barium strontium zirconium oxide BaSr$_{2}$Zr$_{3}$O$_{9}$ in P4/mmm by AM05 => calculated smallest direct gap 3.442 eV
ordered AlTe$_{0.25}$Se$_{0.625}$S$_{0.125}$ in Pm by HSE06 => calculated smallest direct gap 1.657 eV
ordered Sn$_{0.25}$Si$_{0.75}$O$_{2}$ in C2 by PBE0@PBE => calculated smallest direct gap 6.205 eV
O$_{4}$SiZr in I$\bar{4}$m2 by PBE0 => calculated smallest direct gap 5.735 eV
hexagonal Lu$_{2}$O$_{3}$ by revPBE+D3 => calculated smallest direct gap 3.780 eV [expt.: Lu2O3 (Ia-3): band gap 5.5 eV]
SSeSn in P6$_{3}$mc, under biaxial strain of +1.5% in the (0001) plane by GW (G₀W₀@PBE) => calculated smallest direct gap 1.462 eV
ordered TiSe$_{1.5}$S$_{0.5}$, two-dimensional (2D) nanosheet, under an in-plane biaxial strain of +4.5% by PBE+rVV10L => calculated smallest direct gap 0.749 eV
In4Se3S in P3m1 by PBEsol+D3 => calculated smallest direct gap 0.369 eV
ordered Sn$_{0.5}$Si$_{0.5}$O$_{2}$ in Cmmm by HSE03 => calculated smallest direct gap 3.690 eV
In5GaN6 in P3m1, -1% uniaxial strain along [11-20] by HSE06 => calculated smallest direct gap 0.832 eV
rock-salt CdS by HSE06+D3(BJ) => calculated smallest direct gap 3.008 eV [expt.: CdS (wurtzite, P63mc): band gap 2.41 eV (direct)]
ordered Sn$_{0.125}$Si$_{0.875}$ in P$\bar{4}$3m, +0.5% strain applied along the [110] axis by PBEsol (remark: doubtful: the gap is so narrow that the bands may be crossed or inverted) => calculated smallest direct gap 0.084 eV
Ba2ZrSnO6 in Cmmm, on the lattice of Pb2ZrSnO6 by HSE06@PBE => calculated smallest direct gap 5.646 eV [expt.: unstrained BaZr0.5Sn0.5O3 (alloy, Pm-3m): band gap 4.2 eV (UV-vis diffuse reflectance at room temperature)]
rhombohedral LiNbO$_{3}$ in R3c, +4.5% shear, axes [1$\bar{1}$00] and [0001] by PBE => calculated smallest direct gap 3.417 eV [expt.: unstrained LiNbO3 (R3c): smallest direct gap 3.9 eV (single crystal, 298 K, direct transition)]
zinc indium aluminum oxide Zn$_{3}$InAlO$_{6}$ in R3m, under biaxial strain of -1% in the (0001) plane by r2SCAN => calculated smallest direct gap 1.842 eV
lutetium aluminum niobium oxide Lu$_{4}$AlNbO$_{10}$ in Cc, under biaxial strain of -3.6% in the (100) plane by PBE => calculated smallest direct gap 3.433 eV
Ge3HfO8 in C2/m by PBEsol => calculated smallest direct gap 1.965 eV
lanthanum yttrium aluminum oxide LaYAl$_{2}$O$_{6}$ in P4/mmm by PBE => calculated smallest direct gap 3.527 eV
Ca$_{2}$LaLiO$_{12}$Ti$_{4}$ in I4/mmm by RPBE => calculated smallest direct gap 2.108 eV
β-quartz GeO$_{2}$ in P6$_{2}$22, under an applied pressure of 4 GPa by PBEsol => calculated smallest direct gap 3.579 eV [expt.: GeO2 (rutile, P42/mnm) at ambient pressure: band gap 4.6 eV]
ilmenite O$_{3}$SnZn by HSE06@PBE => calculated smallest direct gap 3.087 eV [expt.: optical gap 3.7 eV (at an unstated temperature, by optical absorption)]
alpha-quartz BeF$_{2}$ by WC => calculated smallest direct gap 8.645 eV
cadmium indium aluminum oxide CdInAlO$_{4}$ in Imma, under biaxial strain of +1.2% in the (001) plane by vdW-DF-cx => calculated smallest direct gap 1.267 eV
ordered In$_{0.5}$Ga$_{0.5}$P$_{0.5}$As$_{0.5}$ in P3m1 by PBE+D3(BJ) => calculated smallest direct gap 0.532 eV
β-BiI by GLLB-SC => calculated smallest direct gap 1.025 eV [expt.: band gap 0.09 eV (ARPES)]
silver aluminum sulfide AgAlS$_{2}$ in R3m by r2SCAN => calculated smallest direct gap 2.378 eV [expt.: AgAlS2 (I-42d): band gap 3.13 eV (single crystal, room-temperature gap)]
InGaS3 in Cm, -0.75% biaxial strain in the (010) plane by HSE06@PBE => calculated smallest direct gap 2.242 eV [expt.: unstrained InGaS3 (P61): band gap 2.73 eV (imaging spectroscopic ellipsometry)]
MgZn3O4 in Amm2, -2% uniaxial strain along [010] by GW (G₀W₀@PBEsol) => calculated smallest direct gap 2.517 eV [expt.: MgZn3O4 (alloy, P63mc): band gap 3.83 eV (film, optical absorption)]
ordered MoS$_{0.5}$Se$_{1.5}$, two-dimensional (2D) nanosheet, uniaxial Δa/a$_{0}$ = -3%, with a the shortest lattice vector by HSE06@PBE => calculated smallest direct gap 2.065 eV
ordered Sn$_{0.75}$Ge$_{0.25}$O$_{2}$ in I$\bar{4}$2m by HSE06@PBE => calculated smallest direct gap 2.741 eV
ordered Sn$_{0.25}$Ge$_{0.125}$Si$_{0.625}$ in Cmm2 by HSE06 => calculated smallest direct gap 0.698 eV
rhombohedral S$_{2}$W by AM05 => calculated smallest direct gap 1.901 eV [expt.: smallest direct gap 2.06 eV (3R, 77 K, A exciton transition energy, exciton binding not added)]